DFT results

| compound | symmetry | system | functional | remark | volume [Å³ per atom] | measured |
|---|---|---|---|---|---|---|
| Ba3Sc2ZrO9 | P-3m1 | biaxial ε∥ = +4.5%, (11-20) plane | r2SCAN meta-GGA | - | 15.5 | - |
| Ni5SbTe2 | I4/mmm | - | DFT-LDA | - | 16.2 | - |
| Pb2AlNbO6 | Fm-3m | - | WC | - | 12.0 | - |
| CaScTiPt2 | I-4m2 | - | r2SCAN+SOC | - | 21.1 | - |
| La2GaNiB2N2 | P-4m2 | - | r2SCAN meta-GGA | - | 13.7 | - |
| LaPtNiGa | R3m | - | r2SCAN meta-GGA | - | 19.7 | - |
| Mg4SSe3 | Cm | - | MACE-MPA-0 (machine-learned potential) | - | 26.2 | - |
| CoPt4 | I4/m | - | HSE06 hybrid DFT | - | 14.8 | - |
| NaAuTe | P63mc | - | r2SCAN meta-GGA | doubtful: this method may have relaxed the cell to another structure than the given one | 26.6 | NaAuTe (P63/mmc): volume = 25.54 Å³/atom (diffraction) |
| fct iron platinum | - | external pressure of 3 GPa | SCAN | - | 13.3 | FePt (P4/mmm) at ambient pressure: volume = 13.70 Å³/atom (diffraction) |
| L10 AuCu | P4/mmm | -2.4% uniaxial strain along [001] | DFT-LDA | - | 13.7 | unstrained AuCu (P4/mmm): volume = 14.39 Å³/atom (diffraction) |
| alpha-AuTi3 | - | - | SCAN | - | 16.4 | volume = 17.83 Å³/atom (diffraction) |
| HfFe5 | F-43m | [110] axis strained uniaxially by +1.2% | PET-OMat-S (machine-learned potential) | - | 13.0 | - |
| Mo2RuRh3Si2 | I4mm | -2.4% uniaxial strain along [110] | DFT (PBEsol) | - | 13.2 | - |
| Al6GaP4As3 | R3m | - | DFT (PBEsol) | - | 21.4 | - |
| Ta4Au | Fmmm | biaxial ε∥ = -2%, (010) plane | EAM (force field) | doubtful: it relaxed to a cell whose proportions differ from the given one's by over 8% | 17.8 | - |